Computed values

KMnP (P4/nmm) by DFT (PBE) (remark: not the ground state) => calculated energy gap 0.00 eV
SnCl2 (P-3m1) by rVV10 => calculated energy gap 1.89 eV; vs experiment: SnCl2 (Pnma): band gap = 3.9 eV
SrCaTi2O6 (I-42m), -0.8% isotropic strain within the (001) plane by DFT (PBEsol) => calculated energy gap 2.24 eV
Zn2SeTe (P3m1), -2.4% uniaxial strain along [0001] by DFT (PBE) => calculated energy gap 0.55 eV; vs experiment: unstrained ZnSe0.5Te0.5 (alloy, F-43m): band gap = 2.3 eV
AlN, uniaxially strained by -1.5% along [11-20] by HSE06@PBE => calculated energy gap 5.65 eV; vs experiment: unstrained AlN (adamantine, P63mc): band gap = 6.2 eV (300 K)
In2GaAlN4 (P21), shear strain of +3% between the [100] and [010] directions by HSE06 hybrid DFT => calculated energy gap 1.91 eV
protoenstatite (MgSiO3), -4.5% isotropic strain within the (010) plane by HSE06@PBE => calculated energy gap 6.85 eV; vs experiment: unstrained MgSiO3 (enstatite, Pbca): band gap = 8.8 eV (300 K, normal-incidence specular reflectance)
Ca6As3Br2Cl (P31m) by LAK => calculated energy gap 2.26 eV
Ge2NCl, sheet, in-plane strain: -1%, biaxial by HSE06@PBE => calculated energy gap 1.12 eV
Ge4SiC3 (Pmm2) by r2SCAN meta-GGA => calculated energy gap 0.00 eV
PdNiGeSi (Pmn21), +0.5% isotropic strain within the (100) plane by DFT (PBE) => calculated energy gap 0.00 eV
ordered AlP0.5Sb0.5 (Ima2) by HSE06@PBE => calculated energy gap 0.89 eV
epsilon-Fe2N-type W2C, -0.75% isotropic strain within the (0001) plane by r2SCAN meta-GGA => calculated energy gap 0.00 eV; vs experiment: unstrained W2C (orthorhombic, Pbcn): band gap = 0 eV (metallic, no gap)
1T-NiTe2 (P-3m1) by LDA (VWN) => calculated energy gap 0.00 eV; vs experiment: band gap = 0 eV (a metal, no gap)
AlInGa2O6 (P-3m1), -0.5% isotropic strain within the (0001) plane by PBEsol+D3 => calculated energy gap 2.15 eV
ZnSn3O4 (P4mm) by HSE06@PBE => calculated energy gap 1.81 eV
MgSiSb2 (R-3m) by DFT (PBE) => calculated energy gap 0.00 eV
CoAgCuAl (I-4m2), +2% isotropic strain within the (001) plane by DFT (PBE) => calculated energy gap 0.00 eV
BaAl2ZrO6 (R32), at a pressure of 12 GPa by r2SCAN meta-GGA => calculated energy gap 3.54 eV
HfZrSnS6, sheet, in-plane strain: +1.2%, biaxial by DFT (PBEsol) => calculated energy gap 0.71 eV
VZrGe2 (Cmmm), at a pressure of 5 GPa by DFT-LDA => calculated energy gap 0.00 eV
Al2TeS (Fmmm) by HSE06 hybrid DFT => calculated energy gap 0.00 eV
In2CuSn (P4/mmm) by WC => calculated energy gap 0.00 eV
GaVS4 (Cmcm), +1.6% biaxial strain in the (001) plane by HSE06 hybrid DFT => calculated energy gap 1.36 eV
AsSb3Se3Te3 (Cm) by HSE06 hybrid DFT (remark: doubtful: the step to a band edge, which was taken from another method's bands, may not hold here) => calculated energy gap 0.28 eV
ordered Mg0.5Zn0.5O (R-3m), +1.5% biaxial (0001) strain at constant perpendicular cell length by DFT (PBEsol) => calculated energy gap 2.11 eV; vs experiment: Mg0.5Zn0.5O (alloy): band gap = 4.5 eV (film, metastable solid solution)
CeNiSi2 (Cmcm), -1% isotropic strain within the (001) plane by PBE+rVV10L => calculated energy gap 0.00 eV; vs experiment: unstrained CeNiSi2 (Cmcm): band gap = 0 eV (a metal, no gap)
ordered In0.5Al0.5P (P-4m2) by DFT (PBE) => calculated energy gap 1.58 eV; vs experiment: In0.5Al0.5P (alloy, F-43m): smallest direct gap = 2.61 eV (film, 6e+17 carriers per cm³, p-type cladding layer in laser structure, photoreflectance)
wurtzite AlAs (P63mc), on the lattice of GaAs by HSE06 hybrid DFT => calculated energy gap 2.40 eV; vs experiment: unstrained AlAs (F-43m): band gap = 2.17 eV (298 K)
Ga2AlAsSb2 (P3m1), +1.5% isotropic strain within the (0001) plane by DFT (PBEsol) => calculated energy gap 0.00 eV
Al2NP (P3m1), shear strain of +6.75% between the [0001] and [1-100] directions by DFT-LDA => calculated energy gap 0.00 eV
LaYAl2O6 (R32), uniaxially strained by -1.6% along [0001] by DFT-LDA => calculated energy gap 4.39 eV